Computed values

We ran r²SCAN on InAl2GaAsBi3 (Pm) (at 2 GPa) and found that its calculated band gap is 0.0 eV.
We ran r²SCAN on vacancy-ordered double perovskite TiCs₂Cl₆ (remark: without LO-TO splitting) and found that its highest zone-center phonon frequency is 327 cm-1.
We ran rVV10 on SnPbSi2Se6 (P312) and found that its formation energy is -0.4 eV/atom.
We ran GGA-PBEsol on ringwoodite (Mg₂SiO₄) (remark: without LO-TO splitting) and found that its highest zone-center phonon frequency is 810 cm-1. Experimentally, it has a highest zone-centre phonon of 834 cm⁻¹ (Raman).
We ran PET-OMAD-S (machine-learned potential) on CuPdRhHf (Pmmm, No. 47) and found that its bulk modulus is 182 GPa.
We ran HSE06 on CuSnGe (F4̄3m, No. 216) and found that its calculated band gap is 0.0 eV.
When ordered Mg₀.₆Hg₀.₄O (R3̄m, No. 166) is calculated with GGA-PBEsol, the lowest optical phonon at the zone centre (negative if imaginary) is -78.66 cm⁻¹.
We ran HSEsol on Au₂Ag₂La (Immm, No. 71) and found that its density of states within about 0.4 eV of the Fermi level is 0.359 states/eV per atom and its highest zone-centre vibration of the computed cell is 195.7 cm⁻¹.
When AlCu₃ (P4/mmm, No. 123) is calculated with LDA, the density of states within about 0.4 eV of the Fermi level is 0.291 states/eV per atom.
We ran MACE-MPA-0 (machine-learned potential) on Pb₂AgLiBr₆ (R3, No. 146) and found that its bulk modulus is 21 GPa.
We ran revTPSS on Sc₂GeTe (P6₃/mmc, No. 194) and found that its formation energy is -1.1 eV/atom.
We ran HSE06 on BaSrZn₂SiGa (P3m1, No. 156) and found that its formation energy is -0.4 eV/atom.